r2SCAN+rVV10 gives triclinic AgCd₃(H₂PO₃)₈·4H₂O (P1) a B0 of 38 GPa.

r2SCAN+rVV10 predicts that tetragonal LaSbS (P4/nmm) (spin polarization neglected) has a theoretical density of 6.17 g cm⁻³, a cohesive energy of 5.21 eV atom⁻¹ and a DOS at EF of 0.089 per eV per atom.

r2SCAN gives the (100) facet of monoclinic Y₄Ni₃Zn (Pm) (spin polarization neglected) a surface formation energy of 1.17 J/m².

the study of adsorption in HSE06+D4 (starting from r2SCAN's structures) predicts that the (100) facet of tetragonal CaNi₄B₄ (P4₂/n) has an adsorption energy of hydrogen from HSE06 with the D4 dispersion correction of -0.63 eV.

r2SCAN gives rhombohedral Cu₄Zn₃Ga₂ (R3̄m) a formation energy per atom of -0.10 eV atom⁻¹.

r2SCAN gives the (111̄) facet of monoclinic Tl₈Ti₈W₇TeO₄₀F₈ (C2) a surface formation energy of 0.66 J/m².

PBEsol gives rhombohedral Hf₄C₃ (R3̄m) a magnetic moment of 0.00 μB per atom.

r2SCAN+U predicts that MgCoGe2O6 (C2/c) has a computed minimum direct band gap of 2.56 eV.

a learned potential (on structures that it relaxed and DFT didn't) gives Ti4N3 (R-3m) (ion: H, by: interstitial, directions: 1) a lowest barrier to long-range interstitial H migration from a machine-learned interatomic potential of 0.44 eV.

HSE06 gives tetragonal Ga₂GeTe (I4̄2d) a computed minimum direct band gap of 1.13 eV and a computed Eg^SOC of 0.94 eV.

the study of a defect (r2SCAN+rVV10, against HSE06's band edges) gives a Fe interstitial defect in cubic ordered Mg₀.₂₅Cd₀.₇₅Te (P4̄3m) a defect formation enthalpy at mid-gap EF under the growth conditions most favourable to the defect of 2.10 eV and an interstitial formation energy at mid-gap (elemental reference) of 2.10 eV.

r2SCAN gives orthorhombic YGe₅ (Cmcm) an atomic volume of 20.4 A^3/atom.

an optimally tuned hybrid with spin-orbit coupling gives spinel ZnGa2O4 (Fd-3m) a computed electronic band gap of 5.19 eV.

r2SCAN predicts that rhombohedral Li₂AgGa₂ (R3̄m) has a magnetic moment of 0.00 μB per atom.

r2SCAN+rVV10 gives the (131) facet of orthorhombic ThFe₂SiC (Cmcm) a surface formation energy of 2.37 J/m².

HSE06 predicts that tetragonal TlSn₂Br₅ (I4/mcm) has a computed electronic band gap of 2.99 eV.

r2SCAN predicts that the (201̄) facet of monoclinic Mn₃Ge₅Br₁₆ (C2/m) (remark: perhaps lowered by a distortion) has a surface formation energy of 0.05 J/m².

r2SCAN+rVV10 gives ZrP2S7 (Fddd) an atomic volume of 23.9 A^3/atom.

r2SCAN+rVV10 predicts that monoclinic BiSc₃S₆ (P2₁/m) has an electron density-of-states effective mass of 1.77 m_e, a density of states effective mass of holes mdh of 1.46 m_e, a minimum CB to CB+1 separation ΔE_min around the CBM of 0.12 eV, a minimum directional electron effective mass of 0.51 m_e, an effective electron mass mn* in the direction of largest mass of 8.01 m_e and a splitting between the spin-up and spin-down conduction band minima of 0.00 eV.

r2SCAN predicts that Al31RuO48 (R3) has a theoretical density of 4.13 g cm⁻³, a formation energy with respect to competing phases of 19 meV atom⁻¹ and a cohesive energy of 6.39 eV atom⁻¹.

r2SCAN gives the (110) facet of thortveitite-type scandium pyrogermanate (C2/m) an IP of 7.68 eV.

r2SCAN gives the (112̄1) facet of hexagonal Y₅Ga₃ (P6₃/mcm) a surface formation energy of 1.19 J/m².

the study of adsorption in the RPA (on RPBE's orbitals and structures) predicts that the (112̄0) facet of trigonal V₂Ru₃Be (P3̄m1) (sites: 2) has a RPA energy of atop CO relative to its most stable non-atop site of -0.22 eV.

the study of doping limits (r2SCAN+rVV10, against HSE06's band edges) predicts that MgHg4Te5 (I-4m2) has a depth of the n-type pinning level below the bottom of the conduction band of -0.42 eV, an EF − EV at the p-type doping limit of -0.13 eV and a doping limit (lesser of n-type and p-type) of -0.42 eV.

r2SCAN predicts that KPt4Si4 (I422) has a formation energy per atom of -0.75 eV atom⁻¹.

r2SCAN+rVV10 gives tetragonal potassium hexafluorobismuthate (KBiF₆) (P4₂/mcm) a magnetic moment of 0.00 μB per atom.

r2SCAN predicts that orthorhombic Sr₂CuGa₃ (Fmmm) has a largest atom-resolved magnetic moment of 0.06 μ_B, a magnetic polarization J of 0.00 T, an absolute value of the spin polarization at EF of 0.00 % and an energy by which FM order is favored over the best competing order of -7 meV per magnetic atom.

r2SCAN predicts that tetragonal Ti₂Au (I4/mmm) has an atomic volume of 17.0 A^3/atom.

derived from HSE06+D3, and from the study of doping limits (r2SCAN+rVV10, against HSE06's band edges) predicts that rhombohedral MgAl₂Se₂S₂ (R3̄m) has an energy span from the hole-doping limit to the electron-doping limit of 1.56 eV.

HSE06 predicts that rhombohedral CaPb₂Br₆ (R3̄m) has a computed electronic band gap of 3.52 eV.

In the lab, Sr2CuO2Br (R-3m) shows a volume of 22.21 Å³/atom (diffraction). r2SCAN+rVV10 gives rhombohedral Sr₂CuO₂Br (R3̄m) an atomic volume of 21.9 A^3/atom.

r2SCAN predicts that Ba6Sb3O2 (I4/mmm) has a theoretical density of 5.12 g cm⁻³, a formation energy with respect to competing phases of 46 meV atom⁻¹, a cohesive energy of 4.13 eV atom⁻¹ and a DOS at EF of 0.58 per eV per atom.